1. rock-salt copper(I) chloride: CHGNet 0.3.0 (machine-learned potential) mean atomic volume 16.7 Å^3/atom; vs experiment: CuCl (P63mc): volume = 21.25 Å³/atom (diffraction)
2. Fe2BiAlO6 [#146]: RPBE highest spin moment of any atom 3.651 μ_B
3. strontium titanate (SrTiO3) [#99], external pressure of 3 GPa: GW (G₀W₀@PBE) calculated smallest direct gap 3.722 eV; vs experiment: SrTiO3 (perovskite, Pm-3m) at ambient pressure: smallest direct gap = 3.75 eV (ellipsometry)
4. CuPt-ordered In2AsSb [R3m]: PBE (remark: doubtful: it includes the strain energy of another functional's geometry) ΔE_f -0.16 eV/atom
5. GeSi2N4 [Pm]: LDA (remark: doubtful: it includes the strain energy of another functional's geometry) ΔE_f -1.02 eV/atom
6. InBPAs [#160]: r2SCAN VRH shear modulus G 50.17 GPa, polycrystalline Young's modulus (Hill) 125.4 GPa, elastic stiffness c11 136.7 GPa, elastic stiffness c12 46.12 GPa, elastic stiffness c13 44.61 GPa
7. Cd4SeTe3 [#156], (0001) plane strained biaxially by +2%: HSE06@PBE calculated band-gap energy 1.04 eV
8. wurtzite SiGe [P63mc], -2.25% uniaxial strain along [1-100], other dimensions held: PBE calculated smallest direct gap 0.527 eV